Computed values

Crystal & Symmetry & Case & Method & Result & experimental value \\
\hline
L12-ordered AgCu₃ & - & -1% (001) biaxial strain & r2SCAN & density 9.627 g/cm^3; average distance from each atom to its closest neighbor 2.611 Å; minimum first-shell distance around Cu 2.611 Å; longest Cu bond length in the first coordination shell 2.641 Å; strain perpendicular to the (001) plane 1.248 % & - \\
Sc2O3 & R-3 & - & PBEsol & density 3.753 g/cm^3; average distance from each atom to its closest neighbor 2.055 Å; lattice parameter a 5.371 Å; lattice parameter c 14.65 Å; shortest Sc–X distance (X any atom) 2.040 Å & Sc2O3 (Ia-3): density = 3.88 g/cm³ \\
monoclinic LiS₂Sb & C2/c, #15 & - & PBEsol & density 4.055 g/cm^3; lattice parameter a 7.597 Å; cell parameter along the b axis 7.610 Å; lattice parameter c 6.650 Å; cell angle beta (conventional cell) 124.8 degrees; shortest Li–X distance (X any atom) 2.668 Å & a = 8.021, b = 7.924, c = 6.699 Å (293 K, powder X-ray diffraction, on the paper's own axes) \\
orthorhombic B₂CTa₃ & Amm2, #38 & - & r2SCAN & density 13.24 g/cm^3; average distance from each atom to its closest neighbor 1.969 Å; lattice parameter a 6.593 Å; cell parameter along the b axis 7.745 Å; lattice parameter c 5.661 Å; ⟨d⟩ from the B site to its 5 NNs 2.123 Å & - \\